Calculations on Ge3SiTe4 (Pm-3m) with r2SCAN+rVV10 yield a volume of 25.6 Å³ per atom. Calculations on BaSnO3 (barium tin oxide) (R-3) with r²SCAN yield a volume of 16.2 Å³ per atom. Experiment gives BaSnO3 (Pm-3m) a volume of 13.87 Å³/atom (diffraction). Calculations on Be2Si2As3P (C2) with r²SCAN yield a volume of 18.4 Å³ per atom. With r²SCAN, we obtain for LaZnAl (C2/m) a volume of 23.1 Å³ per atom.